First-principles data

## Ga₄TeSeS₂ in Cm, (100)-plane biaxial strain: -1%
PET-OMAD-S+D3(BJ) (machine-learned potential) results
remark: without LO-TO splitting
highest optical phonon frequency at Γ: 344 1/cm

## rocksalt indium arsenide in Fm3̄m, ε = -4.5% along [110], all other strain components zero
GFN1-xTB (tight binding) results
remark: without LO-TO splitting
highest optical phonon frequency at Γ: 252 1/cm
experiment: unstrained InAs (zinc blende, F-43m): highest zone-centre phonon = 218.7 cm⁻¹ (300 K, micro-Raman backscattering)

## TaW₂Mo in F4̄3m
PBEsol results
remark: without LO-TO splitting
highest optical phonon frequency at Γ: 232 1/cm

## MgGeN2 in R-3m, -1.5% biaxial strain in the (10-10) plane
PBEsol results
remark: without LO-TO splitting
highest optical phonon frequency at Γ: 689 1/cm

## TaNbCo₄Al₆ in I4/mmm, (100) in-plane biaxial strain of +1%, no out-of-plane cell relaxation
r2SCAN results
remark: without LO-TO splitting
highest optical phonon frequency at Γ: 394 1/cm

## AuS₂ in Pa3̄
PBEsol results
remark: without LO-TO splitting
highest optical phonon frequency at Γ: 509 1/cm

## ordered Mg₀.₅Zn₁.₅Pt in P6/mmm
r2SCAN results
remark: without LO-TO splitting
highest optical phonon frequency at Γ: 289 1/cm

## Mg₂As₂S₄BrCl in Cm
HSE06 results
remark: without LO-TO splitting
highest optical phonon frequency at Γ: 402 1/cm

## SrMg₂P₂ in I4/mmm
SOGGA11 results
remark: without LO-TO splitting
highest optical phonon frequency at Γ: 345 1/cm

## YHBrI in P6₃mc, ε_[0001] = +1%, uniaxial
HSE06+D3 results
remark: without LO-TO splitting
highest optical phonon frequency at Γ: 1023 1/cm

## SrMg2Ti2O7 in Imm2, -3% uniaxial strain along [100], other dimensions held
PBEsol results
remark: without LO-TO splitting
highest optical phonon frequency at Γ: 790 1/cm

## Ruddlesden–Popper Sr₄Ti₃O₁₀, (001)-plane biaxial strain: +1%
PBEsol results
remark: without LO-TO splitting
highest optical phonon frequency at Γ: 742 1/cm

## ordered Sr₀.₂₅Ba₀.₇₅S in R3̄m, at the lattice parameters of SrPb₃S₄
r2SCAN results
remark: without LO-TO splitting
highest optical phonon frequency at Γ: 297 1/cm

## Nb2ReZn in P4/mmm
PET-OMat-S (machine-learned potential) results
remark: without LO-TO splitting
highest optical phonon frequency at Γ: 225 1/cm

## Ag₂CdSnSe₂Te₂ in Fmm2
PBEsol results
remark: without LO-TO splitting
highest optical phonon frequency at Γ: 201 1/cm

## CuAl in Pmmm, at the lattice parameters of PtAl
PBEsol results
remark: without LO-TO splitting
highest optical phonon frequency at Γ: 198 1/cm

## ordered Sc₀.₅Ga₀.₅N in Pmmn
r2SCAN results
remark: without LO-TO splitting
highest optical phonon frequency at Γ: 653 1/cm

## ZrSi₂O₆ in P3̄1m
PBEsol results
remark: without LO-TO splitting
highest optical phonon frequency at Γ: 810 1/cm

## VPb₂Br₆ in C2/m
LDA results
remark: without LO-TO splitting
highest optical phonon frequency at Γ: 242 1/cm

## Sr₂MnO₂F₂ in I4/mmm, at the lattice parameters of Sr₂CuO₂F₂
r2SCAN results
remark: without LO-TO splitting
highest optical phonon frequency at Γ: 467 1/cm

## SrLaO4 in Cm, +2.25% biaxial strain in the (100) plane
r2SCAN results
remark: without LO-TO splitting
highest optical phonon frequency at Γ: 1024 1/cm

## LaAgCdSb2 in P3m1, +3% shear strain between [11-20] and [1-100]
HSE06 results
remark: without LO-TO splitting
highest optical phonon frequency at Γ: 142 1/cm

## Ta₂VSiC₄ in P3m1
r2SCAN results
remark: without LO-TO splitting
highest optical phonon frequency at Γ: 708 1/cm

## TaNbCo2Si2 in P-4m2, -0.75% biaxial strain in the (001) plane
r2SCAN results
remark: without LO-TO splitting
highest optical phonon frequency at Γ: 378 1/cm